Calculated properties

DFT-PBEsol run on Pb₃SrNb₂O₉ (P-3m1), cell parameters taken from Ba₃SrNb₂O₉ finished: ⟨d_NN⟩ = 2.105 Å, d_avg (Pb site to first-shell neighbours) = 2.846 Å
rigid-ion Morse (force field) run on SnGe₂O₆ (C2), (001) biaxial strain, ε = -1.2% finished: cell volume per atom = 17.7 Å³/atom
MACE-MPA-0 (machine-learned potential) run on Ru₂Co₄InAl (R-3m) finished: formation energy per atom = 0.06 eV/atom
PET-OMat-S (machine-learned potential) run on fluorite cerium(IV) oxide finished: cell volume per atom = 13.6 Å³/atom [experimental value: volume 13.18 Å³/atom (298 K, diffraction)]